| Compound | Symmetry | Case | Functional | Remark | Result | measured |
|---|---|---|---|---|---|---|
| AlInZr2 | I-4m2, no. 119 | - | PET-OMat-S (machine-learned potential) | - | E_f -0.33 eV per atom | - |
| La5Ir2Zn5 | - | (100) film, about 12 Å thick (on the ordered crystal's own axes), with Sc for the outermost La | r2SCAN meta-GGA | - | work function 3.09 eV | - |
| copper(I) iodide | - | neutral Va_{I} defect in a sheet, I-rich limit, 36-atom supercell | optPBE-vdW | doubtful: it includes the strain energy of another functional's geometry | defect formation energy 2.36 eV | - |
| Pb5STe4(110) surface | C2/m, no. 12 | film thickness 8.5 Å | DFT (PBEsol) | - | VBM depth below vacuum 4.64 eV | - |
| iron monoboride | Cmcm, no. 63 | Au_{Fe} defect, 1/12 substitution | r2SCAN meta-GGA | - | electronic DOS in a window of about ±0.4 eV centered on the Fermi energy 0.466 states/eV per atom; spin polarization near EF -47.42 %; net magnetic moment of the simulation cell (spin only) 20.87 μB; largest local spin magnetic moment μ_spin 2.276 μB | - |
| HfSe6Ta2 | C2/m, no. 12 | - | r2SCAN+D3(BJ) | - | volume 22.9 Å3/atom | - |
| As2Ga4NSb(100) surface | I-42m, no. 121 | film thickness 13.8 Å | r2SCAN meta-GGA | - | computed E_gap 0.00 eV | - |
| SrCu2SiS4 | I-42m | (100) surface, 6.1 Å film | DFT-LDA | doubtful: it includes the strain energy of another functional's geometry | specific surface energy 0.63 J m-2 | - |
| Bi3InSe6 | Cmc21, no. 36 | Sn_{In} defect, 1/4 substitution | HSE06 hybrid DFT | - | computed largest spacing between adjacent energy levels near the Fermi level 1.225 eV; computed energy gap between occupied and unoccupied states 0.000 eV | Bi1.5In0.5Se3 (alloy, R-3m): band gap 0.6 eV (film, optical) |
| Ta2BP | P63/mmc | (11-20) surface, 6.6 Å film | vdW-DF2 | - | work function 4.48 eV | - |
| Au4Ti | C2/m, no. 12 | Ni_{Au} defect, 1/24 substitution | r2SCAN meta-GGA | - | energy of substitution -0.08 eV | - |
| NaO5PTe | P-1, no. 2 | F_{O} defect (site 5 of 5), 1/20 substitution | HSE06 hybrid DFT | - | energy of substitution 0.92 eV | - |